Within PW91, a sheet of SnBiSbTe4 (+1.5% biaxial strain in its plane) is found to have a hole mass (harmonic mean over directions) of 0.554 m_e. NiCu5 in C2/m (-0.75% biaxial strain in the (001) plane) was studied in EAM (force field), where its energy relative to the unstrained cell equals 1.223 meV/atom and its mean in-plane stress, positive in tension equals -2.261 GPa. Measurements on unstrained V3Si (Pm-3n) find a volume of 13.30 Å³/atom (diffraction). Within PET-MAD-S 1.6 (machine-learned potential), A15 trivanadium silicide (+1% biaxial strain in the (111) plane) is found to have a volume of 13.0 Å³/atom. Within MACE-MPA-0 (machine-learned potential), AlInGa2O6 in R3 is found to have an elastic constant C44 of 73.69 GPa, a Poisson's ratio (Hill average) of 0.300, a longitudinal speed of sound in a polycrystal of 7.002 km/s, a transverse speed of sound in a polycrystal of 3.745 km/s and an elastic Debye temperature of 571.6 K. Sn2CGe in P-4m2 (at 3 GPa) was studied in PET-OMAD-S (machine-learned potential) (remark: without LO-TO splitting), where its highest zone-center phonon equals 505 cm-1. As measured, TaS2 (P63/mmc) has a formation enthalpy of -354 kJ/mol (powder, Kubaschewski's thermochemical tables). Within vdW-DF-cx, 2H-TaS2 in P63/mmc (remark: doubtful: it includes the strain energy of another functional's geometry) is found to have a formation energy of -1.21 eV/atom. NbCoNi2Al2 in Amm2 was studied in MACE-MPA-0 (machine-learned potential) (remark: doubtful: it relaxed to a cell whose proportions differ from the given one's by over 8%), where its volume equals 13.0 Å³/atom. Within GGA-PBE, Ca2MgPbGe2 in P-4m2 (+1.2% biaxial strain in the (110) plane) (remark: doubtful) is found to have a density of states within about 0.2 eV of the Fermi level of 0.192 states/eV per atom. Within DFT-LDA, Al7As6Sb in I-4m2 is found to have a formation energy of -0.44 eV/atom. WMo in Cmme (+3% biaxial strain in the (100) plane, other dimensions held) was studied in GGA-PBEsol, where its density of states within about 0.2 eV of the Fermi level equals 0.554 states/eV per atom, its mean Fermi velocity equals 6.985 10⁵ m/s and its mean in-plane stress, positive in tension equals 18.36 GPa. ZrPt2Se6 in P-3m1 (+2.4% biaxial strain in the (0001) plane, other dimensions held) was studied in rev-vdW-DF2, where its density of states within about 0.2 eV of the Fermi level equals 0.176 states/eV per atom, its energy relative to the unstrained cell equals 13.55 meV/atom and its mean in-plane stress, positive in tension equals 3.956 GPa. Within SevenNet-l3i5 (machine-learned potential), TiPb3O6 in P4/mmm is found to have a volume of 14.3 Å³/atom.